DFT results

Q: What does PBEsol give for Fe₂Co₂PdPtMn₂ in R3m, no. 160?
A: The electronic density of states near the Fermi level (within about 0.4 eV) is 0.973 states/eV per atom, the spin polarisation of the electronic states near the Fermi level is -31.32 % and the maximum local spin moment is 3.455 μB.

Task: estimate the HSE06 result for Cs3BiSbBr9 in P3m1 (remark: doubtful: it includes the strain energy of another functional's geometry).
Answer: energy relative to the composition-weighted average of Cs₃Sb₂Br₉ and Cs₃Bi₂Br₉ in their P3̄m1 forms -0.914 meV/atom

Q: What does PBE give for TiSnO₄(100) surface in I4̄m2, no. 119 (7.8 Å thick layer)?
A: The valence band maximum below the vacuum level is 7.10 eV.

Q: What does r²SCAN+rVV10 give for the point defect In_Pb in Pb₂Bi₂Te₅ in P3̄m1, no. 164 (site fraction 1/8)?
A: The substitutional energy is 0.22 eV.

Task: estimate the PBEsol result for GaInPSb in R3m, no. 160.
Answer: volume per atom 26.9 Å³ per atom

Q: What does LDA give for the (111) surface of fluorite-type CoSi2 in Fm-3m (6.2 Å film)?
A: The electronic density of states near the Fermi level (within about 0.2 eV) is 0.580 states/eV per atom.

Q: What does HSE06 give for Pb₂SnSe₂Te(100) surface in Imm2, no. 44 (4.4 Å thick layer)?
A: The theoretical VBM–CBM gap is 1.56 eV.

Task: estimate the AM05 result for ordered Sn₀.₂Si₀.₃Ge₀.₅ in P3m1, no. 156 (remark: doubtful: it includes the strain energy of another functional's geometry).
Answer: E_f 0.09 eV per atom

Q: What does PBE give for PdAuSn₂(101̄0) surface in P3̄m1, no. 164 (7.3 Å thick layer)?
A: The vacuum work function is 4.11 eV.

Task: estimate the PBE result for the neutral point defect V_O (site 1 of 6) in CdZn₅O₆ in P3m1, no. 156 (supercell of 36 atoms).
Answer: theoretical energy separation between the highest filled and lowest empty states 0.808 eV

Q: What does LDA give for a thin (001)-oriented layer of PdAg₂ (~9 Å thick ({110} of the parent cubic lattice))?
A: The electronic density of states at the Fermi level N(E_F) is 0.289 states/eV per atom.

Task: estimate the SevenNet-l3i5+D3(BJ) (machine-learned potential) result for InAlO₃ in Imma, no. 74.
Answer: volume per atom 10.1 Å³ per atom

Q: What does revPBE give for TiMoN₂(101̄0) surface in P3̄m1, no. 164 (9.8 Å thick layer)?
A: The electronic density of states near the Fermi level (within about 0.2 eV) is 0.470 states/eV per atom.

Task: estimate the WC result for the neutral point defect Snᵢ in ordered SnS₁.₅Se₀.₅ in Ima2, no. 46 (24-atom simulation cell, with respect to the elemental phases) (remark: doubtful: it includes the strain energy of another functional's geometry).
Answer: formation enthalpy -0.30 eV

Q: What does PBE give for wurtzite indium phosphide?
A: The unit cell dimension a is 4.207 Å, the lattice parameter c is 6.901 Å, the density ρ is 4.578 g/cm^3, the mean distance to the closest neighbouring atom is 2.578 Å and the separation of the closest pair of atoms is 2.578 Å.
As measured, InP (F-43m) has a density of 4.8 g/cm³ (given as specific gravity). As measured, InP (P63mc) has a = 4.142, c = 6.801 Å (nanostructure, X-ray diffraction).

Q: What does PBEsol give for a neutral Li interstitial in MgSnN2 in P-6m2 (32-atom cell)?
A: The electronic density of states near the Fermi level (within about 0.4 eV) is 0.046 states/eV per atom.

Task: estimate the PBE result for the (11-20) surface of AgBiAsI in R3m (8.3 Å film) (remark: doubtful: the cells may differ in a second way, such as a distortion that only some of them made, so their differences needn't come from the stated change).
Answer: electron affinity 4.45 eV

Task: estimate the r²SCAN+D3(BJ) result for the point defect In_Si in HfSiN₂O in P2₁, no. 4 (site fraction 1/6) (remark: doubtful: it includes the strain energy of another functional's geometry).
Answer: substitutional energy 5.82 eV

Task: estimate the LDA result for CaZrAl₂Pb₂ in I4mm, no. 107.
Answer: volume per atom 22.2 Å³ per atom

Task: estimate the PBE result for a thin (110)-oriented layer of Rh (rhodium metal) (thickness ~13 Å, Ag replacing the outermost Rh atoms).
Answer: vacuum work function 4.34 eV

Task: estimate the r2SCAN result for the neutral point defect Geᵢ in ordered Ge₀.₇₅Si₀.₂₅ in P3m1, no. 156 (supercell of 32 atoms) (remark: doubtful: the cell, or its vacuum, may be too small for this result).
Answer: maximum host-atom displacement 1.578 Å

Task: estimate the r2SCAN result for the point defect S_P (9-fold site) in PdCuP in P6̄2m, no. 189 (doped with 16.7% sulfur).
Answer: unit cell dimension a 6.215 Å, lattice parameter c 3.695 Å, average distance from the dopant site to its 9 nearest neighbors 2.585 Å and volume change per atom 1.357 %

Q: What does PBEsol give for a thin (100)-oriented layer of Ag₂NiSn (thickness ≈ 9 Å, indices referred to the ordered cell) (remark: doubtful)?
A: The electronic density of states near the Fermi level (within about 0.2 eV) is 0.561 states/eV per atom.

Task: estimate the PBE result for ZrSi₂N₄ in I4̄2d, no. 122.
Answer: highest zone-center phonon frequency of the computed cell 881.5 1/cm